With MN12-SX, we obtain for α-germanium telluride (R3m, no. 160) (-1% uniaxial deformation along [11̄00]) a calculated band-gap energy of 1.3 eV. Measurements on unstrained GeTe (distorted rock salt, R3m) find a band gap of 0.6 eV.

Calculations on triclinic HgIn₂SeTe₃ (P1, no. 1) with HSE (remark: without LO-TO splitting) yield a highest Γ-point phonon frequency of 197 cm^-1.

Calculations on tetragonal AlB₂N₂P (I4̄m2, no. 119) with GGA-PBEsol yield an atomic volume of 9 Å³ per atom.

With HSE, we obtain for B11 TiAg (P4/nmm, no. 129) (+1.6% uniaxial deformation along [110]) a softest optical mode frequency at q = 0 (negative if unstable) of 85.71 cm^-1.

With MS2, we obtain for hexagonal HfNbAsP (P6₃mc, no. 186) (in the unit cell of HfZrAsP) a DOS near EF (about ±0.2 eV) of 0.471 states/eV per atom.

With SevenNet-l3i5+D3(BJ) (machine-learned potential), we obtain for LuScS2BrCl (Pmm2) an atomic volume of 25 Å³ per atom.

With r²SCAN, we obtain for tetragonal LaBi₂O₄Cl (P4/mmm, no. 123) an atomic volume of 18 Å³ per atom.

Calculations on triclinic NaLi₅Cl₃Br₃ (P1, no. 1) with HSE yield a maximum zone-centre vibrational frequency of the computational cell of 361.1 cm^-1 and a Li₂ClBr–Na₂ClBr mixing energy (P4̄m2 endmembers as reference) of 5.324 meV per atom.

With LAK, we obtain for rhombohedral Cs₂Na₂HgAs₂ (R3̄m, no. 166) an enthalpy of formation of -0.4 eV per atom.

With rVV10+U, we obtain for monoclinic Au₂Al₂SSe₃ (C2, no. 5) a vt (polycrystal) of 1.502 km s⁻¹ and a Debye temperature derived from elastic moduli of 173.9 K.

With GGA-PBEsol, we obtain for rhombohedral In₃B₂NAs₄ (R3m, no. 160) an atomic volume of 19 Å³ per atom.

With WC, we obtain for trigonal BaLaAl₂Ge₂ (P3̄m1, no. 164) a DOS near EF (about ±0.2 eV) of 0.428 states/eV per atom.

With DD-r²SCANH, we obtain for 2H β-CuCNS (under +3.6% shear between [0001] and [11̄00]) a calculated minimum direct band gap of 4.306 eV. Experimentally, CuCNS (rhombohedral beta-CuCNS, R3m) has a smallest direct gap of 3.84 eV (film, UV-vis absorption).

With HISS, we obtain for rhombohedral Ga₂NP (R3m, no. 160) (biaxial ε∥ = +1.5%, (0001) plane) a calculated band-gap energy of 0.2 eV.

With GGA-PBEsol, we obtain for monoclinic HgAlTlSnBr₄ (Cm, no. 8) (remark: without LO-TO splitting) a highest Γ-point phonon frequency of 188 cm^-1.

With AM05, we obtain for HfCrC (P3m1) an atomic volume of 12 Å³ per atom.